According to HSE06, YZnPb in P63/mmc (-0.75% biaxial strain in the (11-20) plane) has a calculated band gap of 0.0 eV.
According to HSEsol, CaRu2BGe2 in P4/mmm has a calculated band gap of 0.0 eV.
According to LDA, ordered In0.8Ga0.2N in #82 (+1.2% (001) biaxial strain) has a calculated band gap of 0.0 eV. When In0.8Ga0.2N (alloy, P63mc) is measured, the band gap is 0.98 eV (film, 10 K, photoluminescence).
At the HSE06 level, CdSnZn2Te4 in #82 shows a calculated band gap of 0.9 eV.
At the rVV10 level, Zr2TaS5Te in #8 (-1% (001) biaxial strain) shows a calculated band gap of 0.0 eV.
At the r2SCAN level, CoNiCu3 in #8 (shear strain of +3.6% between the [001] and [010] directions) shows a calculated band gap of 0.0 eV.
At the HSE06 level, Ca3PbSe4 in I4/mmm shows a calculated band gap of 2.0 eV.
According to HSE06, Nb4WCr3N4 in #38 (uniaxial strain ε = +1% along [100]) has a calculated band gap of 0.0 eV.
According to GAM, double perovskite Cs2CuBiCl6 in #225 has a calculated band gap of 1.4 eV.
At the r2SCAN level, VMoCu14 in #44 shows a calculated band gap of 0.0 eV.
At the HSE06 level, Ca2H3Br in #164 (uniaxial strain ε = +1.6% along [0001]) shows a calculated band gap of 2.5 eV.
According to B1WC, coloradoite (HgTe) (remark: doubtful: the k-mesh, or the interpolation on it, may be too coarse) has a calculated band gap of 0.3 eV. As measured, it has a band gap of 0.0 eV (300 K).
According to r2SCAN, Pb4Sn3Te7 in #160 has a calculated band gap of 0.6 eV.
According to r2SCAN, ordered In0.4Ga0.6P in #8 (uniaxial strain ε = +1.2% along [010]) has a calculated band gap of 1.6 eV. In the lab, In0.4Ga0.6P (alloy, F-43m) shows an optical gap of 1.85 eV (continuous film 3-3.5 nm thick on GaP(111), ion-implanted and annealed, light absorption edge extrapolation).
According to HSE03, O3-NaCoO2 in #166 ([1-100] axis strained by +1%, remaining dimensions unchanged) has a calculated band gap of 3.7 eV.
According to HSE06, Y5PAs4 in Immm has a calculated band gap of 0.0 eV.
At the HSE06 level, WPd3 in #223 shows a calculated band gap of 0.0 eV.
According to HSE06, M'-YTaO4 in #13 has a calculated band gap of 5.6 eV. Experimentally, it has an optical gap of 5.1 eV (at an unstated temperature, from absorption and luminescence, on a powder).
At the HSE06 level, BiTeS in C2/m (-1% biaxial strain in the (001) plane) shows a calculated band gap of 0.0 eV.
At the DD-RSH-CAM level, LiNbO3-type MgTiO3 (uniaxial strain ε = +0.75% along [1-100]) shows a calculated band gap of 6.6 eV. Experimentally, unstrained MgTiO3 (R-3) has a band gap of 3.7 eV (298 K).
According to rSCAN, TlNbF8 in Amm2 (on the lattice of ScNbF8) has a calculated band gap of 3.0 eV.
According to mBEEF, TiCo8 in #139 (remark: doubtful) has a calculated band gap of 0.0 eV.
According to r2SCAN, ordered Mg0.5Cd0.5Se in #156 (in the unit cell of MgZnSe2) has a calculated band gap of 2.2 eV.
According to PBEsol+D3, C4H5IN2O in #2 (under 4 GPa pressure) has a calculated band gap of 3.2 eV.
According to PBEsol, CeCuO3 in R-3c has a calculated band gap of 0.0 eV.
At the HSE06 level, Li3Ag2Cu in #38 (-1% (001) biaxial strain) shows a calculated band gap of 0.0 eV.
According to LDA, SrIn in #166 (initial space group R-3m) has a calculated band gap of 0.0 eV.
At the TASK level, RbK2Cu3P2 in #166 shows a calculated band gap of 1.9 eV.
At the HSE06 level, Co2B in I4/mcm (at 2.5 GPa) shows a calculated band gap of 0.0 eV. When Co2B (I4/mcm) at ambient pressure is measured, the band gap is 0 eV (a metal, no gap).
At the r2SCAN level, Co2AlSi2 in #164 (-3% (0001) biaxial strain) shows a calculated band gap of 0.0 eV.
According to HSE06, ordered In0.25Al0.75Sb0.25As0.75 in #156 has a calculated band gap of 1.2 eV.
According to HSEsol, Sc2PdSb3 in #115 has a calculated band gap of 0.0 eV.